compound & space group & system & theory & remark & result & measured \\
\hline
Ta2ZrSe4Te2 & P3m1, #156 & - & SevenNet-l3i5 (machine-learned potential) & doubtful: it includes the strain energy of another functional's geometry & enthalpy of formation -0.78 eV/atom & - \\
Ag2Bi2ZrO4Se2 & I4/mmm & +1.5% biaxial strain in the (001) plane & PET-OMAD-S (machine-learned potential) & - & mean atomic volume 16.4 Å^3/atom & - \\
Hf3Ta4TiSi4 & Amm2 & -1% biaxial strain in the (001) plane & HSE & - & DOS near E_F (about ±0.4 eV) 0.415 states/eV per atom; energy relative to the unstrained structure 4.092 meV/atom; average in-plane stress (tensile positive) -4.005 GPa & - \\
ordered PbSnSe0.5S1.5 & Cmmm, #65 & - & r2SCAN+rVV10+SOC & - & theoretical E_gap 0.00 eV & - \\
Nb2Se5 & Pmmn, #59 & - & r2SCAN+D3(BJ) & - & m_e* 0.50 m₀ & - \\
V2B & I4/mcm, #140 & at 20 GPa & r²SCAN & - & theoretical E_gap 0.00 eV & - \\
C16H28CuN2O2 & C2/c, #15 & -2.25% biaxial strain in the (100) plane & HSE06+D3 & - & mean atomic volume 8.5 Å^3/atom & unstrained C16H28CuN2O2 (C2/c): volume = 9.14 Å³/atom (173 K, diffraction) \\
SnAgZr & P-62m, #189 & - & PET-MAD-S 1.6 (machine-learned potential) & - & enthalpy of formation -0.22 eV/atom & - \\
W3Co2Al3 & P-62m & on the lattice of Ti3Co2Al3 & PBEsol+SOC & - & DOS near E_F (about ±0.2 eV) 0.795 states/eV per atom & - \\
Al3Ga2InAs6 & R3, #146 & - & GGA-PBEsol & - & Voigt–Reuss–Hill shear modulus 36.81 GPa; E_VRH 93.59 GPa; elastic stiffness constant C11 122.7 GPa; elastic stiffness constant C12 47.37 GPa; elastic stiffness constant C13 33.06 GPa & - \\
LiScTe2 & P-3m1 & - & M06-SX & - & theoretical E_gap 1.46 eV & - \\
VRhCo4S8 & R3m, #160 & - & PET-OMat-S (machine-learned potential) & - & Voigt–Reuss–Hill shear modulus 40.12 GPa; E_VRH 106.1 GPa; elastic stiffness constant C11 159.2 GPa; elastic stiffness constant C12 72.55 GPa; elastic stiffness constant C13 72.14 GPa; elastic stiffness constant C33 146.5 GPa & - \\
manganese dihydride & I4/mmm, #139 & at 10 GPa & MS-B86bl & not the ground state & DOS near E_F (about ±0.4 eV) 0.401 states/eV per atom; largest local magnetic moment (spin contribution) 2.555 μB & - \\
fcc silver & - & +0.75% biaxial strain in the (110) plane & GGA-PBEsol & - & DOS near E_F (about ±0.2 eV) 0.264 states/eV per atom; mean magnitude of the group velocity on the Fermi surface 14.17 10⁵ m/s; energy relative to the unstrained structure 0.887 meV/atom; average in-plane stress (tensile positive) 1.315 GPa & - \\
Co2WTi3Ge3 & Amm2, #38 & - & HSE & - & DOS near E_F (about ±0.2 eV) 0.386 states/eV per atom & - \\
NiCo3S6 & R-3, #148 & - & BEEF-vdW & doubtful: it includes the strain energy of another functional's geometry & enthalpy of formation -0.36 eV/atom & - \\
V6AgSe8 & R-3 & - & r²SCAN & - & bulk modulus B 71 GPa & - \\
Pt4P2O9 & Pnma, #62 & - & r2SCAN+rVV10 & - & m_e* 0.81 m₀ & - \\
Ni4Pd3Co2 & C2/m, #12 & - & PET-OMat-S (machine-learned potential) & - & bulk modulus B 178 GPa & - \\
Ga3Ta5 & I4/mcm, #140 & - & PET-MAD-S 1.6 (machine-learned potential) & - & mean atomic volume 16.6 Å^3/atom & - \\
Cu2MnHfS4 & Fmm2 & - & HISS & - & largest local magnetic moment (spin contribution) 4.513 μB & - \\
Gd2S3-type Y2O3 & Pnma & - & SOGGA11-X & - & theoretical E_gap 6.42 eV & Y2O3 (Ia-3): band gap = 5.5 eV \\
Sr3MnBi2O9 & P-3m1 & - & HLE17 & - & DOS near E_F (about ±0.4 eV) 0.093 states/eV per atom; spin polarisation in the vicinity of the Fermi level 4.30 %; largest local magnetic moment (spin contribution) 3.340 μB & - \\
C5H5FIN & P21/m, #11 & at 1.5 GPa & DFT-LDA & - & theoretical direct gap E_g,dir 1.902 eV & - \\